Computed values

PBE run on stannous selenide (Fm-3m), using the GeSe cell parameters finished: average nearest-neighbour interatomic distance = 2.827 angstrom, ⟨d⟩ from the Sn site to its 6 NNs = 2.827 angstrom
PBE+D3(BJ) run on BiTaSe4 (P-6m2), +3% biaxial strain in the (0001) plane finished: a-axis lattice constant = 3.662 angstrom, length of lattice vector c = 12.85 angstrom, mass density = 7.855 g/cm3, average nearest-neighbour interatomic distance = 2.768 angstrom, minimum first-shell coordination distance d_min of Se = 2.655 angstrom, longest Se–X distance (X = first-shell neighbor) = 2.882 angstrom
PBEsol run on HfSiC2 (R3m), -1.5% (0001) biaxial strain finished: mh* (harmonic average over directions) = 1.704 m_0, mean in-plane stress (negative in compression) = -5.556 GPa
r2SCAN0 run on Pb2TiSnO6 (Pmm2), +1% biaxial strain in the (010) plane finished: computed bandgap = 4.1 eV
PBE0@PBE run on Al2SeS (P-6m2), under 4 GPa finished: computed bandgap = 2.3 eV
PBEsol run on Ca2ZnN2 (I4/mmm), +1.6% biaxial strain in the (001) plane finished: strain perpendicular to the (001) plane = -0.558 %
PBEsol run on K2SeBr6 (Fm-3m), -0.5% biaxial strain in the (001) plane (remark: doubtful) finished: mh* (harmonic average over directions) = 0.941 m_0
PBEsol run on manganese tungsten oxide (Cmmm), ↑↓↑↓ spin stacking of (110) planes finished: magnetization M = 0.0 μB/atom
r²SCAN run on Ag3CuIn4 (Pmm2), -0.75% (001) biaxial strain finished: near-Fermi-level density of states (DOS, window half-width ≈ 0.2 eV) = 0.321 states/eV per atom, E(ε) − E(0) = 0.905 meV atom⁻¹, mean in-plane stress (negative in compression) = -0.683 GPa
HSE06 run on In3GaP4 (Cm) finished: computed smallest valence-to-conduction band gap at the same k-point = 1.590 eV; vs observed: In0.75Ga0.25P (P63mc): band gap = 1.6 eV (nanostructure, 10 K, photoluminescence assigned to band-to-band emission)
PBE run on Tl2Al2SSe3 (P3m1) finished: me* = 0.10 m_0
PBEsol run on W2MoSi6 (C222), +2.4% (100) biaxial strain finished: average volume per atom = 14 Å^3/atom
mBJ run on BST 50/50 (Amm2) (remark: doubtful) finished: mh* (harmonic average over directions) = 1.545 m_0
PBE run on PdNi3Ti2Si2 (Pmm2) finished: E_form = -0.6 eV atom⁻¹
PBEsol run on HfSSe, freestanding sheet finished: ionization potential = 5.7 eV
PBEsol run on SiGe (C2/m) finished: mh* (harmonic average over directions) = 0.136 m_0
GFN1-xTB (tight binding) run on Bi3Te2Se (P3m1), -2.4% biaxial strain in the (0001) plane finished: average volume per atom = 29 Å^3/atom
PET-MAD-S 1.6 (machine-learned potential) run on HfW2N3 (P-3m1) (remark: without LO-TO splitting) finished: top zone-centre optical mode = 550 cm⁻¹
LDA run on WReS4 (P21/m) finished: near-Fermi-level density of states (DOS, window half-width ≈ 0.4 eV) = 0.324 states/eV per atom
LDA run on rubidium graphite (P6/mmm), uniaxial strain ε = -2% along [0001] finished: near-Fermi-level density of states (DOS, window half-width ≈ 0.2 eV) = 0.232 states/eV per atom, E(ε) − E(0) = 0.935 meV atom⁻¹, uniaxial stress (tension positive) = -1.069 GPa
LDA run on Cs2TiBrI5 (I4mm) finished: average volume per atom = 37 Å^3/atom
PET-OMat-S (machine-learned potential) run on HfAuGa (P-6m2), +1.5% biaxial strain in the (0001) plane finished: E(ε) − E(0) = 2.882 meV atom⁻¹, mean in-plane stress (negative in compression) = 1.773 GPa
PBEsol run on CoTi (Pm-3m), under 6 GPa (remark: doubtful) finished: ⟨vF⟩ = 3.192 10⁵ m/s
GFN1-xTB (tight binding) run on GeSi3 (P-6m2), +1.5% biaxial strain in (11-20), no Poisson relaxation (remark: without LO-TO splitting) finished: top zone-centre optical mode = 420 cm⁻¹; vs observed: Si0.75Ge0.25 (diamond-type random alloy, Fd-3m): highest zone-centre phonon = 502 cm⁻¹ (film, 300 K, Raman scattering)
PBE run on Co4GeSi3 (R3) finished: average volume per atom = 11 Å^3/atom
PET-OMat-S (machine-learned potential) run on Mn9PtNi2 (P4/mmm) (remark: not the ground state) finished: bulk modulus K = 147 GPa
vdW-DF-cx run on IrCo6 (Cmcm) (remark: doubtful: it includes the strain energy of another functional's geometry) finished: E_form = 0.3 eV atom⁻¹
PBEsol run on ZnZrN2 (Ima2) finished: mass density = 4.358 g/cm3, average nearest-neighbour interatomic distance = 1.963 angstrom, a-axis lattice constant = 5.970 angstrom, length of lattice vector b = 8.067 angstrom, length of lattice vector c = 5.843 angstrom, ⟨d⟩ from the Zn site to its 3 NNs = 1.987 angstrom
AM05 run on barium boride (Pm-3m), +3% (111) biaxial strain finished: E(ε) − E(0) = 18.90 meV atom⁻¹, mean in-plane stress (negative in compression) = 8.995 GPa
TPSS run on HfPtSe2Te2 (P2/m), at 3 GPa finished: near-Fermi-level density of states (DOS, window half-width ≈ 0.2 eV) = 0.276 states/eV per atom
MACE-MPA-0 (machine-learned potential) run on Zr2Al3C4 (P63/mmc), -2% uniaxial strain along [11-20] finished: average volume per atom = 12 Å^3/atom
PBEsol run on diiron trisulfide (R-3c), uniaxial strain ε = -1.5% along [0001] finished: a-axis lattice constant = 5.785 angstrom, length of lattice vector c = 13.51 angstrom, mass density = 5.291 g/cm3, average nearest-neighbour interatomic distance = 2.208 angstrom, minimum first-shell coordination distance d_min of S = 2.208 angstrom, longest S–X distance (X = first-shell neighbor) = 2.231 angstrom; vs observed: unstrained Fe2S3 (phase not stated): density = 4.3 g/cm³ (293 K)